First-principles data

With evGW0, we obtain for Li3YO3 (Pm-3m) a calculated band gap of 4.47 eV.
With r²SCAN, we obtain for BPO4 (P61) a magnetic moment of 0.00 μB per atom.
Calculations on Sr4NiTaO8 (P4/nmm) with r2SCAN+U (remark: the magnetic order is undecided) yield a magnetic moment of 0.00 μB per atom.
Calculations on Na3CoH6 (P21/c) with PBE yield a magnetic moment of 0.00 μB per atom.
Calculations on Eu2SiN3 (Cmce) with r2SCAN+rVV10 (remark: the magnetic order is undecided) yield a magnetic moment of 2.17 μB per atom.
As measured, EuAuSb (P63/mmc) has a saturation moment per atom of 2.273 μB (single crystal, in a saturating field, in the basal plane, Isothermal magnetization at 2 K). With r²SCAN, we obtain for EuAuSb (P63/mmc) a largest atomic moment of 6.91 μB, a magnetisation of 1.01 T, a size of the spin polarisation at Fermi level of 79 % and a lead of parallel spins over the best other order of 4 meV per magnetic atom.
With HSE06, we obtain for Cs2CoO3 (C2/m) a largest atomic moment of 2.94 μB, a magnetisation of 0.00 T and a lead of parallel spins over the best other order of -345 meV per magnetic atom.
With r2SCAN+D3, we obtain for Cu2HgHfTe4 (P-42m) a density of 7.31 g/cm³ and an energy above competing phases of 32 meV/atom.
With r2SCAN+U+rVV10, we obtain for Li5V2Mo3O10 (P-1) a largest atomic moment of 1.67 μB, a magnetisation of 0.00 T and a lead of parallel spins over the best other order of -187 meV per magnetic atom.
With r2SCAN+rVV10, we obtain for Na2NiF4 (I4/mmm) a density of 3.43 g/cm³ and a cohesive energy of 4.17 eV/atom.
Experimentally, K2CrCl4 (phase not stated) has a formation enthalpy of -303.6 kcal/mol. Calculations on K2CrCl4 (P4/mmm) with r2SCAN+U yield a formation energy of -1.86 eV per atom.
Calculations on BeMnF4 (I41/amd) with r²SCAN yield a formation energy of -3.20 eV per atom.